First-principles data

Q: What does DFT (LDA) give for Pt2NiPd2 in Cm?
A: The net magnetic moment is 0.3 μB/atom.

Task: estimate the DFT (LDA) result for the neutral point defect O$_\text{i}$ in rutile-type IrO$_{2}$ (24-atom supercell).
Answer: density of states within about 0.4 eV of the Fermi level 0.472 states/eV per atom

Task: estimate the PBE+D3(BJ) result for a 2D sheet of 1T-PtSSe (2 layers thick) (remark: doubtful).
Answer: ionization energy 5.7 eV

Q: What does DFT (r2SCAN) give for the point defect Ge$_\text{Ga}$ in zinc-blende GaP (Ge doping level: 6.25%)?
A: The lattice constant a is 5.457 Å, the mean distance from the doped site to its 4 nearest neighbours is 2.390 Å and the change in volume per atom is 0.305 %.

Q: What does DFT (LDA) give for Ca4BiSbO in Cmcm?
A: The formation energy is -1.7 eV/atom.

Task: estimate the DFT-PBE result for a neutral Mn-on-Cr antisite in CrMnO4 in Cmmm (24-atom cell).
Answer: density of states within about 0.4 eV of the Fermi level 0.321 states/eV per atom, spin polarisation near the Fermi level -58.71 %, net spin moment of the cell 2.959 μB and largest spin moment on one atom 2.544 μB

Task: estimate the DFT (LDA) result for SnBiSbTe$_{4}$ in R3m.
Answer: volume 32 Å³/atom

Q: What does DFT-PBE give for Ru2RhAl3 in P-3m1?
A: The volume is 14 Å³/atom.

Q: What does DFT (r2SCAN) give for the neutral point defect Vac$_\text{O}$ (next to 3 Mg and 3 Zn) in Mg$_{2}$ZnO$_{3}$ in P$\bar{3}$m1 (24-atom cell, chemical potentials of the pure elements)?
A: The formation energy is 5.8 eV.

Task: estimate the PBE+D3(BJ) result for the point defect Bi$_\text{Se}$ (next to 3 Mo) in TaMoS$_{2}$Se$_{2}$ in P3m1 (substitution level 1/8).
Answer: substitution energy 1.8 eV

Task: estimate the PET-OMat-S (machine-learned potential) result for the neutral point defect H$_\text{i}$ in TaNbC$_{2}$ in P3m1 (36-atom cell, chemical potentials of the pure elements).
Answer: formation energy 1.1 eV

Task: estimate the PW91 result for the (110) surface of TiZrC2 in P4/mmm (15.9 Å film) (remark: doubtful: it includes the strain energy of another functional's geometry).
Answer: surface energy 1.5 J/m2

Q: What does PBE+D3(BJ) give for the neutral point defect Vac$_\text{Se}$ (site 2 of 3) in Bi$_{2}$Sb$_{2}$S$_{3}$Se$_{3}$ in Cm (30-atom cell, chemical potentials of the pure elements)?
A: The formation energy is 1.8 eV.

Q: What does DFT (LDA) give for the (10$\bar{1}$0) facet of InSc$_{2}$N$_{3}$ in P$\bar{3}$m1 (11.2 Å thick layer) (remark: doubtful: it includes the strain energy of another functional's geometry)?
A: The surface energy is 3.0 J/m2.

Q: What does DFT-PBE give for scheelite-type AgO$_{4}$I (remark: doubtful)?
A: The density of states within about 0.4 eV of the Fermi level is 0.112 states/eV per atom.

Q: What does DFT-PBE give for a slab cut parallel to the (100) plane of Cu$_{3}$In$_{2}$AlO$_{6}$ (thickness ≈ 14 Å, indices referred to the ordered cell, Se substituted for the outermost O)?
A: The ionization energy is 5.0 eV.

Q: What does PBE+D3 give for the neutral point defect Vac$_\text{Mg}$ in MgZnO$_{2}$ in R$\bar{3}$m (28-atom cell, chemical potentials of the pure elements) (remark: doubtful: it includes the strain energy of another functional's geometry)?
A: The formation energy is 7.8 eV.

Task: estimate the DFT (LDA) result for the (001) facet of TiO$_{2}$-II in Pbcn (12.2 Å thick layer).
Answer: ionization energy 7.1 eV
Experiment gives TiO2 (P42/mnm) an ionisation energy of 7.36 eV (single crystal, (001) face, photoelectron spectroscopy).

Task: estimate the DFT (r2SCAN) result for the (100) facet of FeNi$_{2}$ in I4/mmm (6.3 Å thick layer) (remark: doubtful: it includes the strain energy of another functional's geometry).
Answer: surface energy 2.5 J/m2

Q: What does PBE+D3(BJ) give for BiSbSe$_{3}$ in R3m?
A: The volume is 27 Å³/atom.

Task: estimate the DFT-PBEsol result for PtNiSi$_{2}$ in Pmc2$_{1}$.
Answer: volume 13 Å³/atom

Q: What does optB86b-vdW give for a slab cut parallel to the (101) plane of Th$_{2}$Al (about 11 Å thick, with lanthanum in place of the outermost thorium)?
A: The density of states within about 0.2 eV of the Fermi level is 1.235 states/eV per atom.

Q: What does PBE0@PBE give for a neutral Se-on-S antisite in Al2SeS in P-6m2 (32-atom cell)?
A: The calculated widest gap near the Fermi level is 2.512 eV and the calculated gap between filled and empty levels is 2.512 eV.

Task: estimate the DFT-PBEsol result for the (100) surface of NaNO2 in Imm2 (7.1 Å film).
Answer: surface energy 0.2 J/m2

Q: What does revPBE give for the neutral point defect Vac$_\text{C}$ (site 3 of 6) in HfSiC$_{2}$ in P3m1 (36-atom cell, chemical potentials of the pure elements) (remark: doubtful: it includes the strain energy of another functional's geometry)?
A: The formation energy is 1.5 eV.

Q: What does DFT (r2SCAN) give for Nb$_{4}$As$_{3}$P in Cm?
A: The lattice constant a is 12.17 Å, the lattice constant b is 3.435 Å, the lattice constant c is 6.846 Å, the density is 7.583 g/cm³, the mean distance to the nearest neighbour is 2.576 Å and the β of the conventional cell is 106.3 °.

Q: What does HSEsol give for the neutral point defect N$_\text{i}$ in LaIn$_{2}$N$_{3}$ in P$\bar{3}$m1 (24-atom supercell)?
A: The calculated gap between filled and empty levels is 0.000 eV.

Q: What does DFT (LDA) give for sphalerite-type CdSe?
A: The formation energy is -0.5 eV/atom.
Measurements on CdSe (P63mc) find a formation enthalpy of -144.8 kJ/mol.

Task: estimate the PET-OMat-S (machine-learned potential) result for the (10$\bar{1}$0) facet of SbTe in P$\bar{3}$m1 (5.0 Å thick layer).
Answer: surface energy 0.2 J/m2

Task: estimate the SevenNet-0 (machine-learned potential) result for the (11-20) surface of TiMoC2 in R-3m (4.5 Å film).
Answer: surface energy 3.0 J/m2

Task: estimate the DFT-PBEsol result for the (110) facet of WCoCuAl in P4mm (7.9 Å thick layer).
Answer: mean distance to the nearest neighbour 2.441 Å, distance between the film's outermost nuclei 6.420 Å and shortest distance between two atoms 2.360 Å

Q: What does DFT (LDA) give for the (11$\bar{2}$0) facet of MgZnSSe in P3m1 (12.1 Å thick layer)?
A: The ionization energy is 6.2 eV.